Calculated properties

Formula; Space group; System; Theory; Remark; Result; measured
TiMo2AlC2; P63/mmc; V substituting for Mo, 25% V; rSCAN; -; near-Fermi-level density of states (DOS, window half-width ≈ 0.4 eV) 0.426 states/eV per atom; -
Sc2N; R-3m; -; HSE; -; near-Fermi-level density of states (DOS, window half-width ≈ 0.2 eV) 0.575 states/eV per atom; -
BaSrCa2Te8; P422; -; HSE; -; volume per atom 34.1 Å^3/atom; -
BaSr4Ca8; C2/m; (100) surface, 6.3 Å film; HSE; -; theoretical band gap E_g 0.00 eV; -
CuTi2H2; I4/mmm; (100)-oriented surface, 6.2-Å-thick slab; HSE; -; theoretical band gap E_g 0.00 eV; -
ScBr3; R-3; two-dimensional crystal, 2-layer; DFT-LDA; -; electron affinity (EA) 4.62 eV; -
HgNaRb2F6; I4/m; Ba at the Rb position (BaRb), sublattice concentration 1/6; vdW-DF3-opt1; -; near-Fermi-level density of states (DOS, window half-width ≈ 0.4 eV) 0.463 states/eV per atom; -
TaCaGe; P4/nmm; (101)-oriented surface, 7.2-Å-thick slab; GGA-PBEsol; -; near-Fermi-level density of states (DOS, window half-width ≈ 0.2 eV) 0.780 states/eV per atom; -
TaBa2Li3N4; C2/c; -; HSE; -; theoretical direct gap E_g,dir 3.588 eV; -
NaAlP2Se6; C2; sheet, 3 layers; HSE12; doubtful: differences from other cells or methods may come from unequal k-meshes, smearings or other settings; theoretical band gap E_g 3.34 eV; -
Mg2Zn3Se4Te; R3m; -; r²SCAN; -; volume per atom 25.4 Å^3/atom; -
InHg2CsSe4; I222; S at the Se position (SSe), sublattice concentration 1/16; HSE; -; "theoretical largest gap near E_F 2.481 eV; theoretical energy separation between the highest filled and lowest empty states 2.481 eV"; -
Ga2AuBa; Cmcm; (001)-oriented surface, 7.2-Å-thick slab; HSE; -; near-Fermi-level density of states (DOS, window half-width ≈ 0.2 eV) 0.399 states/eV per atom; -
In2Si2O7; C2/m; -; vdW-DF3-opt1; -; volume per atom 12.0 Å^3/atom; volume = 11.89 Å³/atom (300 K, diffraction)
La2InGe; Amm2; (010) surface, 6.9 Å film; r2SCAN+D3(BJ)-ATM; doubtful: the cell's symmetry or starting geometry may have kept it from a lower structure; workfunction 3.25 eV; -
Ca4IrO6; R-3c; Mg substituting for Ca (6-fold site), 1 in 16; DFT-LDA; doubtful: it includes the strain energy of another functional's geometry; substitutional energy 0.93 eV; -
ZnCd5Se6; P1; neutral Se-site vacancy (VSe) (site 5 of 6), supercell of 24 atoms; SCAN+rVV10; -; "theoretical largest gap near E_F 1.447 eV; theoretical energy separation between the highest filled and lowest empty states 1.447 eV"; -
Hf2O; Pnnm; -; MACE-MPA-0 (machine-learned potential); -; "VRH shear modulus G 85.84 GPa; VRH-averaged elastic modulus E 226.2 GPa; polycrystalline Poisson's ratio ν (Hill average) 0.318; speed of sound (longitudinal, polycrystalline) 4.867 km s⁻¹; transverse acoustic velocity v_T in polycrystalline form 2.516 km s⁻¹; Debye temperature derived from elastic moduli 338.4 K"; -
SrYAuSe3; P21/m; (010) surface, 6.1 Å film; optB88-vdW; doubtful: it includes the strain energy of another functional's geometry; surface formation energy 0.93 J/m^2; -
ZrSnS3; Pnma; (010)-oriented surface, 3.7-Å-thick slab; r²SCAN; -; surface formation energy 0.35 J/m^2; -
trirutile Ta2MgO6; -; Ag at the Mg position (AgMg), sublattice concentration 1/4; r2SCAN+rVV10; doubtful; "cell spin magnetic moment 0.333 μ_B; maximum local spin moment 0.175 μ_B"; -
Pt6HfY; P4/mmm; neutral Y-site vacancy (VY), supercell of 32 atoms; HSE; -; near-Fermi-level density of states (DOS, window half-width ≈ 0.4 eV) 0.528 states/eV per atom; -
AgAlSe2; P-4m2; Pb substituting for Ag, 1 in 8; r²SCAN; -; "lattice parameter along the a axis 3.931 Å; lattice constant c 6.517 Å; mean distance between the dopant and its 4 nearest neighbours 2.934 Å; relative variation of the volume per atom 2.418 %"; -
Pd8SbP2; C2/m; Ag at the Pd position (AgPd) (site 3 of 3), x_Ag = 12.5%; optPBE-vdW; -; near-Fermi-level density of states (DOS, window half-width ≈ 0.4 eV) 0.392 states/eV per atom; -
PtBa4O6; R-3c; In at the Pt position (InPt), sublattice concentration 1/4; DFT-LDA; doubtful: it includes the strain energy of another functional's geometry; substitutional energy -1.25 eV; -
Cu2CdSiSe4; Pmn21; Sn substituting for Se (site 2 of 3), 1 in 16; SevenNet-0 (machine-learned potential); -; substitutional energy 1.48 eV; -
CoSi4; P3_121; -; r2SCAN+rVV10; -; near-Fermi-level density of states (DOS, window half-width ≈ 0.4 eV) 0.211 states/eV per atom; -
BiAuCa2; Fm-3m; -; GGA-PBEsol; -; ΔH_f -0.84 eV atom⁻¹; -
KSbSSe; Cm; -; GW (G₀W₀@PBEsol); -; theoretical band gap E_g 1.46 eV; -
NbRu2Fe; P4/mmm; (110) surface, 11.0 Å film; DFT-LDA; doubtful: it includes the strain energy of another functional's geometry; surface formation energy 2.59 J/m^2; -
AgAuSb; F-43m; (110)-oriented surface, 13.6-Å-thick slab; HSEsol; -; workfunction 4.92 eV; -
LaYPd2; P4/mmm; Ni substituting for Pd, 1 in 16; HSE; doubtful: it includes the strain energy of another functional's geometry; substitutional energy 1.40 eV; -